Computed values

TiNbMoAl5 (P4/mmm)
functional: GGA-PBE
average volume per atom: 16.1 Å3/atom

FeSi-type AlPt
functional: MEAM (force field)
average volume per atom: 14.5 Å3/atom

cadmium chloride (CdCl2) (R-3m, No. 166), +2.4% [11-20] uniaxial strain
functional: PBE+D4
average volume per atom: 25.5 Å3/atom
expt.: unstrained CdCl2 (R-3m): volume 24.94 Å³/atom (diffraction)

A15 IrV3 (Pm-3n, No. 223)
functional: GGA-PBEsol
average volume per atom: 13.2 Å3/atom
expt.: volume 13.70 Å³/atom (diffraction)

fcc Cu
functional: PBE+D3
average volume per atom: 11.3 Å3/atom
expt.: volume 11.60 Å³/atom (diffraction)

rock-salt AgBr
functional: PET-OMAD-S (machine-learned potential)
average volume per atom: 22.9 Å3/atom
expt.: volume 24.07 Å³/atom (diffraction)

potassium yttrium sulfide (KYS2) (R-3m, No. 166), biaxially strained by +0.75% in the (0001) plane
functional: SevenNet-l3i5+D3(BJ) (machine-learned potential)
average volume per atom: 25.5 Å3/atom
expt.: unstrained KYS2 (R-3m): volume 25.54 Å³/atom (293 K, diffraction)

3C-SiC (F-43m), +1.5% uniaxial strain along [111]
functional: vdW-DF-cx
average volume per atom: 10.7 Å3/atom
expt.: unstrained SiC (F-43m): volume 10.35 Å³/atom (diffraction)

potassium beryllium phosphide (K4BeP2) (R-3m, No. 166)
functional: PET-OMat-S (machine-learned potential)
average volume per atom: 32.7 Å3/atom
expt.: volume 32.36 Å³/atom (diffraction)

antifluorite Mg2Sn (Fm-3m), at 0.5 GPa
functional: PET-OMAD-S (machine-learned potential)
average volume per atom: 25.2 Å3/atom
expt.: Mg2Sn (Fm-3m) at ambient pressure: volume 25.80 Å³/atom (diffraction)

yttrium aluminum nitride (YAlN2) (P3m1, No. 156), biaxially strained by -1% in the (0001) plane
functional: GGA-PBEsol
average volume per atom: 14.0 Å3/atom

rock-salt LaTe (Fm-3m)
functional: LDA
average volume per atom: 31.9 Å3/atom
expt.: volume 33.11 Å³/atom (diffraction)

In2PSb (P-4m2, No. 115)
functional: PBE+D3
average volume per atom: 30.8 Å3/atom

titanium zirconium carbide (Ti2ZrC3) (I4/mmm, No. 139)
functional: LDA
average volume per atom: 10.7 Å3/atom

tungsten titanium carbide (WTiC2) (Pmm2, No. 25)
functional: GGA-PBEsol
average volume per atom: 10.4 Å3/atom

zinc-blende AlAs (F-43m)
functional: GFN1-xTB (tight binding)
average volume per atom: 21.7 Å3/atom
expt.: volume 22.67 Å³/atom (diffraction)

Zr-Ni compound Zr2Ni (I4/mcm, No. 140), -1.2% [100] uniaxial strain
functional: EAM (force field)
average volume per atom: 17.8 Å3/atom
expt.: unstrained Zr2Ni (I4/mcm): volume 18.47 Å³/atom (diffraction)

zirconium titanium nitride (ZrTi2N3) (I4/mmm, No. 139)
functional: optB88-vdW
average volume per atom: 10.6 Å3/atom

Li-Cu compound LiCu2 (P6/mmm, No. 191)
functional: GGA-PBEsol
average volume per atom: 12.2 Å3/atom

Rh (Fm-3m)
functional: AM05
average volume per atom: 13.5 Å3/atom
expt.: volume 13.75 Å³/atom (diffraction)

NiAs-type ScTe (P63/mmc)
functional: GGA-PBE
average volume per atom: 25.6 Å3/atom

Ti-Ru-Al compound TiRu2Al (P4/mmm, No. 123)
functional: GGA-PBEsol
average volume per atom: 13.6 Å3/atom

cubic AlP
functional: TPSS
average volume per atom: 20.7 Å3/atom

sudburyite (PdSb) (P63/mmc), +2% biaxial strain in the (0001) plane
functional: PET-OMAD-S (machine-learned potential)
average volume per atom: 20.6 Å3/atom
expt.: unstrained PdSb (P63/mmc): volume 20.10 Å³/atom (diffraction)

calcium zinc antimonide (CaZn2Sb2) (P-3m1, No. 164)
functional: r²SCAN
average volume per atom: 25.6 Å3/atom
expt.: volume 25.50 Å³/atom (diffraction)

CuAu-I ordered InGaAs2 (P-4m2)
functional: LDA
average volume per atom: 24.6 Å3/atom

nickel cobalt silicide (NiCoSi2) (P4/mmm, No. 123)
functional: GGA-PBEsol
average volume per atom: 10.6 Å3/atom

AlBAs2 (P3m1, No. 156)
functional: RPBE
average volume per atom: 19.1 Å3/atom

rock-salt NbC, at 7.5 gigapascals
functional: MEAM (force field)
average volume per atom: 11.6 Å3/atom
expt.: NbC (Fm-3m) at ambient pressure: volume 11.16 Å³/atom (diffraction)

ZnGeN2 (R-3m), -2.4% biaxial strain in the (0001) plane
functional: GGA-PBEsol
average volume per atom: 9.2 Å3/atom
expt.: unstrained ZnGeN2 (Pna21): volume 11.40 Å³/atom (diffraction)

SrAl4 (I4/mmm)
functional: PET-OMAD-S (machine-learned potential)
average volume per atom: 21.7 Å3/atom

calcium magnesium oxide (Ca3MgO4) (Pm-3m, No. 221)
functional: PET-OMAD-S (machine-learned potential)
average volume per atom: 12.7 Å3/atom